Calculated properties

cubic GaAs by PET-OMAD-S (machine-learned potential) → volume 22.7 Å³/atom; vs experiment: volume = 22.59 Å³/atom (diffraction)
Fe₂Co₂N (P4/mmm) by PBE → volume 10.5 Å³/atom
alpha-Ti (P63/mmc) by PBE → volume 17.4 Å³/atom; vs experiment: volume = 17.64 Å³/atom (diffraction)
Li₄Hf₂TaV (Pmm2), superlattice period 1 + 1 by PBE → volume 18.5 Å³/atom
Fe4CoCuNi2 (P4/mmm), 2 + 2 superlattice by MACE-MPA-0 (machine-learned potential) → volume 11.6 Å³/atom
Al₂MnNi (P4/mmm) by PBE → volume 12.6 Å³/atom
Au (Fm3̄m) by PW91 → volume 18.2 Å³/atom; vs experiment: volume = 16.96 Å³/atom (diffraction)
Sc₂ZrAs₂Se₂ (Pmmm) by MACE-MPA-0 (machine-learned potential) → volume 22.6 Å³/atom
ordered In₀.₂₅Al₀.₇₅As₀.₅P₀.₅ (Pmm2), superlattice period 2 + 2 by GFN1-xTB (tight binding) → volume 22.6 Å³/atom
ordered In₀.₇₅Al₀.₂₅P (Cm) by PET-MAD-S 1.6 (machine-learned potential) → volume 24.3 Å³/atom
CrMoNi₆ (P2₁/m), superlattice period 2 + 2 by AM05 (remark: not the ground state; doubtful) → volume 10.8 Å³/atom
Cs2Se (Fm-3m) by PET-OMat-S (machine-learned potential) → volume 51.5 Å³/atom
HfMgZn₄ (Pmma), superlattice period 2 + 2 by PET-MAD-S 1.6 (machine-learned potential) → volume 16.1 Å³/atom
AlGaB4N6 (Pm), 1 + 1 superlattice by MACE-MPA-0 (machine-learned potential) → volume 7.6 Å³/atom
CoPt₂Cu₃ (P3m1) by MACE-MPA-0 (machine-learned potential) → volume 13.4 Å³/atom
AlInGa2Sb4 (P3m1), 1 + 1 superlattice by PBEsol → volume 30.2 Å³/atom
TiAl (P6̄m2), superlattice period 3 + 3 by PBEsol → volume 16.3 Å³/atom
Nb₂CN (P6̄m2), superlattice period 4 + 4 by r2SCAN → volume 11.2 Å³/atom
TaWCN (P3m1), 3 + 3 superlattice by PET-OMat-S (machine-learned potential) → volume 13.1 Å³/atom
PtRuNi₂Si₂Ge₂ (Pm), superlattice period 1 + 1 by PET-OMat-S (machine-learned potential) → volume 14.2 Å³/atom
ordered AlSb₀.₅As₀.₅ (P4̄m2), superlattice period 4 + 4 by PBE → volume 26.8 Å³/atom
ordered Ga₀.₇₅Al₀.₂₅P₀.₅Sb₀.₂₅As₀.₂₅ (Pm), superlattice period 2 + 2 by r2SCAN → volume 22.9 Å³/atom
Zr2GeSiO8 (Pm) by PBEsol → volume 10.7 Å³/atom
rock-salt NaCl (Fm-3m) by MACE-MPA-0 (machine-learned potential) → volume 23.3 Å³/atom; vs experiment: volume = 22.42 Å³/atom (295 K, diffraction)